[GGA-PBEsol] LiAgF4 (lithium silver fluoride) [#14], under uniaxial strain of +4.5% in the [100] direction (remark: doubtful): electron effective mass m* = 3.49 m₀
[SevenNet-l3i5 (machine-learned potential)] WPt [Pmma]: compression modulus = 295 GPa
[PBE+U] KMn2F6 (potassium manganese fluoride) [#74]: E_f = -2.93 eV per atom
[MACE-MPA-0 (machine-learned potential)] intermetallic CoAuSn8 [#21]: E_f = -0.07 eV per atom
[PBE+D3(BJ)] Ga4TeSe2S [#160]: wavenumber of the lowest-lying optical phonon at the Brillouin zone centre (negative if imaginary) = 20.70 cm-1
[WC] rock-salt GeSe [Fm-3m]: E_f = -0.25 eV per atom [experimental value: GeSe (Pnma): formation enthalpy -50.3 kJ/mol (298.15 K)]
[Stillinger-Weber (force field)] CdHgSSe [P3m1], -3% biaxial strain in the (0001) plane, other dimensions held: wavenumber of the lowest-lying optical phonon at the Brillouin zone centre (negative if imaginary) = 65.63 cm-1
[GGA-PBE] intermetallic AuCu9Ga2 [#156]: nearest-neighbor distance averaged over all atoms = 2.586 Å, a-axis lattice constant = 2.730 Å, unit-cell edge length c = 25.09 Å, average distance from the Ga site to its 12 nearest neighbors = 2.673 Å
[MS2] lanthanum hexaboride [#221]: volume per atom = 10.1 Å^3/atom [experimental value: volume 10.26 Å³/atom (diffraction)]
[HSE] LaCuS2 (lanthanum copper sulfide) [#14], under uniaxial strain of -2% in the [010] direction: theoretical direct band gap = 2.287 eV
[HSE06@PBE] 3C-carborundum, +4.5% (001) biaxial strain, out-of-plane dimension fixed: theoretical direct band gap = 5.573 eV [experimental value: unstrained SiC (3C, F-43m): smallest direct gap 6.0 eV (298 K)]
[PET-OMat-S (machine-learned potential)] Tl2Ge2Cl3Br3 [#115]: volume per atom = 31.7 Å^3/atom
[optB88-vdW] InAl2P2As [#156]: E_f = -0.50 eV per atom
[r²SCAN] WMoS4, sheet, +2% uniaxial strain in its plane, at right angles to a shortest lattice vector, other dimensions held: ionisation energy = 5.92 eV
[GGA-PBEsol] CaCo2O4 (calcium cobalt oxide) [#227]: E_f = -1.65 eV per atom
[GGA-PBEsol] HfTi3O8 [C2/m]: E_f = -3.25 eV per atom
[SCAN] BaCaFe2O6 (barium calcium iron oxide) [#123], ferromagnetically ordered: largest on-site spin moment = 3.296 μB
[GGA-PBE] wurtzite cadmium(II) selenide [#186], keeping the CdS lattice: nearest-neighbor distance averaged over all atoms = 2.568 Å, average distance from the Se site to its 4 nearest neighbors = 2.569 Å
[rev-vdW-DF2] SnGe4STe4 [#160]: E_f = -0.19 eV per atom
[MACE-MPA-0 (machine-learned potential)] Mg4ZnO5 (magnesium zinc oxide) [#139] (remark: without LO-TO splitting): top zone-centre optical mode = 558 cm-1
[DFT-LDA] MgCoO2 [Pmmm], +1% biaxial strain in the (100) plane: net spin moment = 0.00 Bohr magnetons per atom
[PET-OMat-S (machine-learned potential)] MgCdSe2 [P3m1], P3m1 order with 12% unlike pairs: total-energy difference E − E(ordered P63mc) = -1.033 meV per atom
[GW (G0W0 from PBEsol)] calcium tin oxide [#221], keeping the CaTiO3 lattice: theoretical direct band gap = 6.862 eV
[GGA-PBEsol] InGa4AlN6 (indium gallium aluminum nitride) [#8], +2% (010) biaxial strain, out-of-plane dimension fixed: directional harmonic mean hole mass ⟨1/mh*⟩⁻¹ = 0.412 m₀, E(ε) − E(0) = 11.95 meV per atom, direction-averaged in-plane stress σip (positive for tension) = 7.957 GPa